tetragonal CaCu4Sb2 [P42/mnm]; HSE06; density of states within about 0.4 eV of the Fermi energy 0.165 states/eV per atom
tetragonal CoGe2V [P4/nmm], biaxial ε∥ = +1%, (001) plane; r²SCAN; density of states within about 0.2 eV of the Fermi energy 0.708 states/eV per atom; E(ε) − E(0) 2.742 meV/atom; average in-plane stress (tensile positive) 3.128 GPa
triclinic C32H26N2O4 [P-1]; SevenNet-0+D3(BJ) (machine-learned potential) (remark: doubtful: it relaxed to a cell whose proportions differ from the given one's by over 8%); E_f -0.3 eV/atom
orthorhombic AgIn5Y6 [Cmmm], -0.8% uniaxial strain parallel to [001]; r²SCAN; maximum first-shell bond length around yttrium 3.810 Å
rhombohedral AlO3Sb [R3m]; r²SCAN; me* 0.41 m_e
monoclinic ordered In0.75Al0.25Sb [P2/m]; SCAN+rVV10; density of states within about 0.2 eV of the Fermi energy 0.575 states/eV per atom
W3VCrN5 [R3m]; MS0 (remark: not the ground state); theoretical energy band gap 0.0 eV
monoclinic AsCaHg [C2/m]; PBEsol; E_f -0.7 eV/atom
orthorhombic ordered Mg0.25Cd0.75S0.75Se0.25 [Pmmm], biaxial ε∥ = -0.75%, (100) plane; PBEsol; density of states within about 0.2 eV of the Fermi energy 0.117 states/eV per atom; E(ε) − E(0) 1.144 meV/atom; average in-plane stress (tensile positive) -1.065 GPa
orthorhombic LaO4Ta [Pbca], biaxial ε∥ = +1.2%, (001) plane; PET-OMAD-S (machine-learned potential) (remark: doubtful); volume 14 Å3/atom; vs measured: unstrained LaO4Ta (Pbca): volume 13.66 Å³/atom (diffraction)
trigonal Se2Te4W3 [P3m1], +1.6% uniaxial strain parallel to [1-100]; rev-vdW-DF2; reciprocal of the direction-averaged inverse hole effective mass 0.651 m_e; E(ε) − E(0) 2.634 meV/atom; axial stress under uniaxial loading (tensile positive) 2.163 GPa
Cu3N [Pm-3m], +0.8% biaxial strain in the (110) plane; LC-ωPBE; theoretical energy band gap 4.9 eV; vs measured: unstrained Cu3N (Pm-3m): band gap 1.75 eV
rhombohedral ordered Cd0.5Mg0.5S0.5Se0.5 [R3m]; HSE06; density 3.990 g/cm^3; average nearest-neighbour interatomic distance 2.517 Å; a-axis length 4.179 Å; lattice parameter c 40.91 Å; average of the 4 shortest interatomic distances from the Mg site 2.515 Å
CaZnAs [C2/m]; r²SCAN; B0 56 GPa
Sr4Hf3O10 [I4/mmm], -0.5% biaxial strain in the (110) plane; PBEsol; reciprocal of the direction-averaged inverse hole effective mass 1.329 m_e; E(ε) − E(0) 0.738 meV/atom; average in-plane stress (tensile positive) -1.459 GPa
orthorhombic BaCaMnO4 [Fmm2]; HSE06; theoretical energy band gap 2.0 eV
tetragonal Ge2RuTi2 [P4/mbm]; PBEsol; lowest zone-centre optic mode frequency (negative when imaginary) -50.24 cm⁻¹
MnNi7 [Fm-3m], at 4 GPa; PBEsol; a-axis length 6.938 Å; density 9.266 g/cm^3; average nearest-neighbour interatomic distance 2.453 Å; shortest center-to-vertex distance in the Mn coordination polyhedron 2.453 Å; maximum first-shell bond length around manganese 2.453 Å; ΔV/V -1.740 %
Zr2V3Cu [R-3m]; PET-OMat-S (machine-learned potential); E_f 0.0 eV/atom
orthorhombic AlFeMn2Ta2 [Cmcm]; MS0; density of states within about 0.4 eV of the Fermi energy 0.644 states/eV per atom; spin polarisation in the vicinity of the Fermi level 31.24 %; maximum atom-resolved spin moment 1.764 Bohr magnetons
TaW7 [Cmmm]; PET-MAD-S 1.6 (machine-learned potential); B0 222 GPa
orthorhombic ReS8Ti2V [Imm2]; rVV10; volume 19 Å3/atom
tetragonal InLiNiZr [P4/nmm]; PBEsol (remark: without LO-TO splitting); highest Γ-point phonon frequency 398 cm⁻¹
tetragonal Ba2F6Fe [I4/mmm], ferromagnetic order; r2SCAN-L; total magnetic moment per atom 0.4 Bohr magnetons per atom
triclinic C12H10Br2CdN2O4 [P-1]; r2SCAN+D3(BJ); volume 12 Å3/atom
orthorhombic ordered Mg0.2Cd0.4Zn0.4O [C222]; PBEsol; median energy of optical transitions 4.341 eV; total-energy difference E − E(ordered I-4m2) -2.067 meV/atom
trigonal Ba3FeO6Sb2 [P-3m1]; rMS-RPBEl; total magnetic moment per atom 0.3 Bohr magnetons per atom
trigonal MgRh2Sn2Y [P-3m1]; PBEsol; volume 20 Å3/atom
Rb2SCl4 [I4/mmm]; PBEsol; c33 23.51 GPa; c44 7.81 GPa; Poisson's ratio from the Hill-averaged bulk and shear moduli 0.260; polycrystalline longitudinal sound velocity 2.905 km/s; polycrystalline shear wave velocity 1.654 km/s; Debye temperature from elastic wave velocities 173.5 K
orpiment (As2S3) [P21/c], -2.4% uniaxial strain along [001]; rev-vdW-DF2; me* 0.95 m_e
monoclinic BiNa5O5 [C2/m]; r²SCAN (remark: doubtful); reciprocal of the direction-averaged inverse hole effective mass 3.921 m_e
tetragonal ordered Ta1.5Nb0.5Mo [I4/mmm], I4/mmm site ordering, fraction of unlike pairs = 67%; rSCAN; density of states within about 0.4 eV of the Fermi energy 0.974 states/eV per atom